Q: What does r²SCAN+rVV10 give for LuInS2 [R-3m]?
A: The computed direct band gap is 2.15 eV.

Q: What does HSE06 give for Ba1 O5 Os1 [R32]?
A: The computed direct band gap is 3.28 eV.

Q: What does HSE06+D3 give for Al1 As2 Sc1 [P3m1]?
A: The computed direct band gap is 1.87 eV and the ρ is 4.32 g/cc.

Q: What does HSE06 give for ZrO(SO4) (zirconium oxysulfate) [C2/c]?
A: The computed direct band gap is 5.17 eV.

Q: What does HSE06 give for K2Re3Se6 [C2/c]?
A: The computed direct band gap is 1.95 eV.

Task: estimate the r²SCAN result for Cd2Sb2O7 (cadmium pyroantimonate) [Fd-3m].
Answer: computed direct band gap 1.44 eV

Task: estimate the HSE06 result for Na2 O6 Sn1 Te1 [P-31c].
Answer: computed direct band gap 4.35 eV

Q: What does HSE06 give for As2 F13 H1 Hg1 [P2_1/c]?
A: The computed direct band gap is 5.69 eV.

As measured, LaRhO3 (Pnma) has a band gap of 1.6 eV.
Task: estimate the HSE06 result for LaRhO3 (lanthanum rhodium oxide) [R-3c].
Answer: computed direct band gap 2.28 eV

Q: What does HSE06 give for Au1 Ba1 P1 [Cmcm]?
A: The computed direct band gap is 0.22 eV.

Q: What does HSE06 give for TaVO5 [C2/c]?
A: The computed direct band gap is 3.84 eV.

Task: estimate the r²SCAN result for NaLaTi2O6 (sodium lanthanum titanate) [Pmc2_1].
Answer: computed direct band gap 2.86 eV

As measured, NbON (P21/c) has a band gap of 2.1 eV (film).
Task: estimate the r²SCAN+D4 result for NbON [P4/nmm].
Answer: computed direct band gap 0.92 eV

Q: What does HSE06 give for F6 Pb1 Zn1 [R-3]?
A: The computed direct band gap is 4.13 eV.

Q: What does HSE06 give for Hf2 K1 N3 [P-3m1]?
A: The computed direct band gap is 3.56 eV.

Q: What does HSE06 give for Ca1 Cs2 F4 [I4/mmm]?
A: The computed direct band gap is 8.47 eV.

Q: What does HSE06 give for H2 P2 Pd1 [P2_1/c]?
A: The computed direct band gap is 2.18 eV.

Q: What does HSE06 give for montroydite (mercury oxide) [Pnma]?
A: The computed direct band gap is 2.86 eV.

Task: estimate the HSE06 result for Ca1 Mg2 S3 [P-3m1].
Answer: computed direct band gap 4.53 eV

Task: estimate the r²SCAN+rVV10 result for Bi2 O4 S1 Th1 [R-3m].
Answer: computed direct band gap 2.63 eV

Task: estimate the HSE06 result for K1 P1 Se4 Sr1 [P2_1/m].
Answer: computed direct band gap 2.50 eV

In the lab, LiTaO3 (R3c) shows a smallest direct gap of 4.9 eV (298 K).
Task: estimate the HSE06 result for ilmenite-type lithium metatantalate.
Answer: computed direct band gap 6.12 eV

Q: What does r²SCAN give for Ag2 Cd1 Ga2 S5 [P2_1]?
A: The computed direct band gap is 1.50 eV.

Task: estimate the HSE06 result for BaSrCu4Se4 [Pmn21].
Answer: computed direct band gap 1.60 eV

Task: estimate the HSE06 result for kyawthuite (BiSbO4) [C2/c].
Answer: computed direct band gap 4.41 eV

Q: What does HSE06 give for Ge2 O1 S1 [P2_1]?
A: The computed direct band gap is 2.45 eV.

Q: What does HSE06 give for AgTe3I [Pmna]?
A: The computed direct band gap is 1.56 eV.

Task: estimate the HSE06 result for Ac3 K1 P2 Te2 [R-3m].
Answer: computed direct band gap 1.44 eV

Q: What does HSE06 give for cubic lithium sulphide?
A: The computed direct band gap is 5.40 eV.

Task: estimate the HSE06 result for Ba2 Se4 Si1 [P2_1/m].
Answer: computed direct band gap 3.25 eV

Q: What does HSE06 give for K2 S5 Sn2 [C2/c]?
A: The computed direct band gap is 2.62 eV.

Task: estimate the HSE06 result for La1 Pt1 Sb1 [F-43m].
Answer: computed direct band gap 0.78 eV